First-principles data

* Ga$_{2}$AlP$_{2}$As (I$\bar{4}$m2): PET-OMat-S (machine-learned potential) volume 21.8 A^3/atom
* BaHg intermetallic (Pm$\bar{3}$m): rSCAN volume 36.9 A^3/atom
* TaMoN (tantalum molybdenum nitride) (P3m1): DFT-PBE volume 13.0 A^3/atom; vs observed: TaMoN (P4/nmm): volume = 12.34 Å³/atom (diffraction)
* ordered Hg$_{0.5}$Zn$_{0.5}$Se (R3m): optB88-vdW volume 27.3 A^3/atom
* bromellite (BeO), at 20 GPa: PET-OMat-S (machine-learned potential) volume 6.5 A^3/atom; vs observed: BeO (P63mc) at ambient pressure: volume = 6.90 Å³/atom (diffraction)
* NaNCO (R3m), +1% biaxial strain in the (0001) plane: DFT-r2SCAN volume 14.0 A^3/atom; vs observed: unstrained NaNCO (R3m): volume = 13.93 Å³/atom (diffraction)
* HfTi$_{2}$N$_{3}$ (hafnium titanium nitride) (I4/mmm): optB88-vdW volume 10.4 A^3/atom
* CdS (cadmium sulfide) (P6$_{3}$mc): DFT-PBE volume 25.9 A^3/atom; vs observed: CdS (F-43m): volume = 24.81 Å³/atom (diffraction)
* TaRu$_{3}$ intermetallic (Pm$\bar{3}$m): DFT (LDA) volume 14.0 A^3/atom
* CaAl$_{6}$ intermetallic (Pm$\bar{3}$m): DFT-PBEsol volume 32.7 A^3/atom
* B3P2N (Imm2): PET-OMAD-S (machine-learned potential) volume 9.5 A^3/atom
* CaCu5-type YCu$_{5}$: PET-OMAD-S (machine-learned potential) volume 14.3 A^3/atom; vs observed: volume = 14.81 Å³/atom (diffraction)
* antifluorite Li$_{2}$Se, at 3 GPa: PW91 volume 16.8 A^3/atom; vs observed: Li2Se (Fm-3m) at ambient pressure: volume = 18.05 Å³/atom (diffraction)
* PtRu3 (P-6m2): DFT (LDA) volume 13.5 A^3/atom
* Mg$_{3}$PbSe$_{4}$ (magnesium lead selenide) (Pm$\bar{3}$m): DFT (LDA) volume 22.2 A^3/atom
* antifluorite Na2S (Fm-3m), at 6 GPa: DFT-PBE volume 20.3 A^3/atom; vs observed: Na2S (Fm-3m) at ambient pressure: volume = 23.39 Å³/atom (diffraction)